{"compound": "CsI", "space_group": "Fm-3m", "method": "WC", "V/N [A^3/atom]": 55, "experimental value": "CsI (Pm-3m): volume = 47.62 Å³/atom (diffraction)"}
{"compound": "stannite CdCu2SiTe4", "method": "DFT (PBE)", "V/N [A^3/atom]": 29}
{"compound": "Pt3Bi2Se2", "space_group": "I213", "system": "-2% uniaxial strain along [110]", "method": "SevenNet-0 (machine-learned potential)", "V/N [A^3/atom]": 23}
{"compound": "tantalum niobium oxide TaNbO5", "space_group": "Pm, no. 6", "system": "ε_biax = +1.5% in the (001) plane", "method": "DFT (PBEsol)", "V/N [A^3/atom]": 14}
{"compound": "lanthanum manganese oxide La3Mn2O7", "space_group": "Cmcm, no. 63", "method": "PBE+U", "V/N [A^3/atom]": 14}
{"compound": "iron silicide FeSi", "space_group": "F-43m, no. 216", "method": "DFT (r2SCAN)", "remark": "doubtful", "V/N [A^3/atom]": 19}
{"compound": "gamma′-PdFe3N", "method": "DFT (PBE)", "V/N [A^3/atom]": 11}
{"compound": "Pb2ScNbO6", "space_group": "P4/mmm", "method": "DFT (PBE)", "V/N [A^3/atom]": 14}
{"compound": "gallium indium nitride Ga2InN3", "space_group": "Immm, no. 71", "method": "PET-OMat-S (machine-learned potential)", "V/N [A^3/atom]": 11}
{"compound": "intermetallic FePtPd2Ni4", "space_group": "Pmm2, no. 25", "method": "DFT (PBEsol)", "V/N [A^3/atom]": 12}
{"compound": "In3PAsBi", "space_group": "Pm, no. 6", "system": "ε_biax = +1.6% in the (001) plane", "method": "DFT (PBE)", "V/N [A^3/atom]": 32}
{"compound": "hafnium tin nitride Hf3Sn3N8", "space_group": "P-6, no. 174", "system": "at p = 10 GPa", "method": "PET-OMat-S (machine-learned potential)", "V/N [A^3/atom]": 15}
{"compound": "SbBN2", "space_group": "Cmm2, no. 35", "method": "rev-vdW-DF2", "V/N [A^3/atom]": 13}
{"compound": "ReSTe", "space_group": "P-6m2, no. 187", "system": "at p = 6 GPa", "method": "PBE+D3(BJ)", "V/N [A^3/atom]": 18, "experimental value": "ReSTe (F-43m) at ambient pressure: volume = 21.19 Å³/atom (diffraction)"}
{"compound": "TaNbRu6", "space_group": "P4/mmm", "method": "PET-OMat-S (machine-learned potential)", "V/N [A^3/atom]": 15}
{"compound": "zinc-blende InP", "system": "ε_biax = +0.5% in the (001) plane", "method": "GFN1-xTB (tight binding)", "V/N [A^3/atom]": 27, "experimental value": "unstrained InP (F-43m): volume = 25.41 Å³/atom (diffraction)"}
{"compound": "scandium iron germanide ScFeGe", "space_group": "P-62m, no. 189", "system": "AFM, alternating (0001) planes", "method": "DFT (PBE)", "V/N [A^3/atom]": 16}
{"compound": "hafnium niobium nitride HfNbN2", "space_group": "C2, no. 5", "method": "DFT (r2SCAN)", "V/N [A^3/atom]": 11}
{"compound": "D019 Fe3Sn", "space_group": "P63/mmc", "system": "-0.5% biaxial strain in the (0001) plane", "method": "DFT (PBE)", "V/N [A^3/atom]": 14, "experimental value": "unstrained Fe3Sn (P63/mmc): volume = 13.98 Å³/atom (diffraction)"}
{"compound": "tin zinc oxide SnZnO2", "space_group": "P4mm, no. 99", "method": "PBE+D3(BJ)", "V/N [A^3/atom]": 17}
{"compound": "magnesium zinc oxide Mg2ZnO3", "space_group": "C2/c, no. 15", "method": "DFT (PBE)", "V/N [A^3/atom]": 10}
{"compound": "gallium indium nitride Ga5InN6", "space_group": "Cm, no. 8", "method": "DFT (PBEsol)", "V/N [A^3/atom]": 12}
{"compound": "iron germanide FeGe2", "space_group": "Fmmm, no. 69", "system": "at p = 20 GPa", "method": "DFT (PBEsol)", "V/N [A^3/atom]": 12}
{"compound": "Al3PAs2", "space_group": "P3m1, no. 156", "system": "uniaxially strained by -2% along [11-20]", "method": "DFT (PBE)", "V/N [A^3/atom]": 22}
{"compound": "nickel niobium zirconium silicide Ni4NbZrSi4", "space_group": "Cmmm, no. 65", "method": "DFT (PBEsol)", "V/N [A^3/atom]": 13}
{"compound": "platinum palladium silicide PtPdSi2", "space_group": "Pmn2_1, no. 31", "system": "uniaxially strained by -1% along [010]", "method": "PET-MAD-S 1.6 (machine-learned potential)", "V/N [A^3/atom]": 15}
{"compound": "gold tin antimonide AuSn8Sb", "space_group": "C222, no. 21", "system": "ε_biax = -0.8% in the (001) plane", "method": "PET-OMAD-S (machine-learned potential)", "V/N [A^3/atom]": 26}
{"compound": "intermetallic TbNi5Sn", "space_group": "P6_3/mmc, no. 194", "method": "DFT (PBE)", "V/N [A^3/atom]": 14}
{"compound": "hafnium niobium nitride Hf3Nb2N5", "space_group": "R-3m, no. 166", "system": "at p = 6 GPa", "method": "DFT (r2SCAN)", "V/N [A^3/atom]": 11}
{"compound": "Mo3Fe3Ge2", "space_group": "Pmmm", "method": "DFT (PBE)", "V/N [A^3/atom]": 14}
{"compound": "Ba2SbNbO6", "space_group": "P4/mmm, no. 123", "method": "MACE-MPA-0 (machine-learned potential)", "V/N [A^3/atom]": 16}
{"compound": "CoRu5Si2Ge", "space_group": "Amm2, no. 38", "method": "PET-OMat-S (machine-learned potential)", "V/N [A^3/atom]": 13}